## GaBiO4 (space group P3121), +3% biaxial strain in the (0001) plane, other dimensions held
HSE06@PBE results
computed Eg: 2.45 eV

## Cd7S3Se2Te2 (space group No. 44)
DFT-PBE results
computed Eg: 0.35 eV

## MoTe2, 2D slab
HSE06@PBE results
computed Eg: 1.62 eV

## Pb2SSe (space group No. 38)
HSE06@PBE results
computed Eg: 1.21 eV
experiment: PbS0.5Se0.5 (alloy, Fm-3m): band gap 0.33 eV (300 K)

## W4S5Se3 (space group No. 6), Pm configuration, 35% heteroatomic pairs
GW (G₀W₀@PBE) results
computed Eg: 1.22 eV

## Sc2YInN4 (space group No. 25)
GW (G₀W₀@PBE) results
computed Eg: 1.47 eV

## NbAlB4 (space group No. 47)
RPBE results
computed Eg: 0.00 eV

## NiB (space group Cmcm)
DFT-r2SCAN results
computed Eg: 0.00 eV
experiment: band gap 0 eV (metallic, no gap)

## MgS (space group No. 186)
DFT (LDA) results
computed Eg: 3.22 eV

## CdZnTe2 (space group No. 156), +1.6% (0001) biaxial strain
DFT-PBEsol results
computed Eg: 0.79 eV

## AlN (space group Fm-3m)
LDA (VWN) results
computed Eg: 4.45 eV
experiment: AlN (wurtzite, P63mc): band gap 6.28 eV (300 K)

## HfTiO4 (space group No. 11)
DFT-HSE06 results
computed Eg: 4.86 eV
experiment: HfTiO4 (orthorhombic, Pbcn): optical gap 3.42 eV (nanostructure, nanocrystalline sputtered film, allowed indirect transition, optical transmission)